ilmenite-type magnesium metasilicate by r²SCAN (remark: without LO-TO splitting) → highest phonon wavenumber at q = 0 (without LO–TO splitting) 797 1/cm; vs experiment: highest zone-centre phonon = 802 cm⁻¹ (powder, 293 K, Raman spectroscopy)
Ta2NbW3 (Cmmm, No. 65) by r²SCAN → enthalpy of formation -0.05 eV per atom
Y2RhNi (P4/mmm, No. 123) by HSE → Fermi velocity averaged over the Fermi surface 6.504 10⁵ m/s, GH 36.26 GPa, isotropic Young's modulus in the Voigt–Reuss–Hill (VRH) scheme 96.98 GPa, C11 149.5 GPa, C12 72.85 GPa, C13 74.29 GPa
MnRu2Sb (Fm-3m, No. 225) by HISS → V/N 14.8 Å3/atom
Cs2MoF5 (P4/mmm), +1.5% biaxial strain in the (001) plane, other dimensions held by PET-OMat-S (machine-learned potential) (remark: not the ground state) → minimum optical phonon frequency ω_min at the Γ point (imaginary modes negative) 30.97 1/cm
lithium nitrate (R32, No. 155) by SevenNet-0 (machine-learned potential) → V/N 10.6 Å3/atom
CoNi3Mn2 (P3m1) by r²SCAN → enthalpy of formation 0.09 eV per atom
ScRhPtAu (Pmmm, No. 47) by HSE → near-Fermi-level density of states (DOS, window half-width ≈ 0.2 eV) 0.530 states/eV per atom, Fermi velocity averaged over the Fermi surface 4.662 10⁵ m/s
infinite-layer CaCuO2, uniaxial strain ε = +1.5% along [110] by LDA (remark: without LO-TO splitting) → highest phonon wavenumber at q = 0 (without LO–TO splitting) 616 1/cm; vs experiment: CaCuO2 (infinite-layer, P4/mmm): highest zone-centre phonon = 573 cm⁻¹ (film, 300 K, infrared reflectivity)
InAl2 (I4/mmm, No. 139) by r²SCAN → near-Fermi-level density of states (DOS, window half-width ≈ 0.2 eV) 0.418 states/eV per atom, directionally averaged bare plasma frequency 12.02 eV, unscreened plasma energy in the basal plane 12.34 eV, intraband plasma frequency ωp (E ∥ c) 11.37 eV, directionally averaged resistivity–mean free path product 5.731 10⁻¹⁶ Ω m², product of resistivity and electron mean free path in the ab plane 5.403 10⁻¹⁶ Ω m²
ordered ZnSn0.5Si0.5As2 (I-42m, No. 121), (001) in-plane biaxial strain of -0.8% by GGA-PBEsol → minimum optical phonon frequency ω_min at the Γ point (imaginary modes negative) 62.83 1/cm
ScAs3Te6 (R3m) by PET-OMAD-S+D3(BJ) (machine-learned potential) → enthalpy of formation -0.30 eV per atom
InYO2 (R-3m, No. 166) by SevenNet-l3i5 (machine-learned potential) → GH 32.32 GPa, isotropic Young's modulus in the Voigt–Reuss–Hill (VRH) scheme 85.97 GPa, C11 119.0 GPa, C12 48.55 GPa, C13 53.36 GPa, C33 250.4 GPa
Sr4Zn (Pm-3m, No. 221), at the lattice parameters of Sr4Ag by WC → minimum optical phonon frequency ω_min at the Γ point (imaginary modes negative) 32.15 1/cm
TiRu2RhAl2 (Cmmm, No. 65) by GGA-PBEsol → V/N 13.5 Å3/atom
Ge3PbC4 (Pm, No. 6) by optB88-vdW → near-Fermi-level density of states (DOS, window half-width ≈ 0.2 eV) 0.223 states/eV per atom
ordered GaAs0.5Sb0.5 (P-4m2, No. 115), +2.25% (001) biaxial strain, out-of-plane dimension fixed by HSE → calculated bandgap energy 0.51 eV; vs experiment: unstrained GaAs0.5Sb0.5 (alloy, F-43m): band gap = 0.81 eV
MnRh2 (C2/m, No. 12) by SevenNet-0 (machine-learned potential) (remark: not the ground state; without LO-TO splitting) → highest phonon wavenumber at q = 0 (without LO–TO splitting) 235 1/cm
KNdTe2 (R-3m, No. 166) by GGA-PBEsol → density 5.015 g/cm³, average nearest-neighbor distance ⟨dNN⟩ 3.234 angstrom, unit cell dimension a 4.565 angstrom, lattice constant c 24.13 angstrom, mean distance between the neodymium site and the 6 closest atoms 3.144 angstrom; vs experiment: a = 4.578, c = 24.439 Å (diffraction)
Rb2NaAsBr2Cl4 (I4/mmm) by r²SCAN (remark: without LO-TO splitting) → highest phonon wavenumber at q = 0 (without LO–TO splitting) 270 1/cm
Ga2TeS (P63mc), at 1 GPa by LDA (remark: without LO-TO splitting) → highest phonon wavenumber at q = 0 (without LO–TO splitting) 325 1/cm
sodium tetraiodoaluminate (I-4, No. 82) by SG4 (remark: doubtful: it relaxed to a cell whose proportions differ from the given one's by over 8%) → hole effective mass mh* harmonically averaged over directions 3.327 m_e
tin monosulfide (Pnma, No. 62), uniaxial strain ε = +1.2% along [001] by HSE → calculated Eg^dir 1.180 eV; vs experiment: unstrained SnS (alpha-SnS, orthorhombic Pnma): smallest direct gap = 1.3 eV (single crystal, 300 K, spectroscopic ellipsometry)
Pt (R-3m) by optB88-vdW → near-Fermi-level density of states (DOS, window half-width ≈ 0.2 eV) 1.967 states/eV per atom, Fermi velocity averaged over the Fermi surface 3.288 10⁵ m/s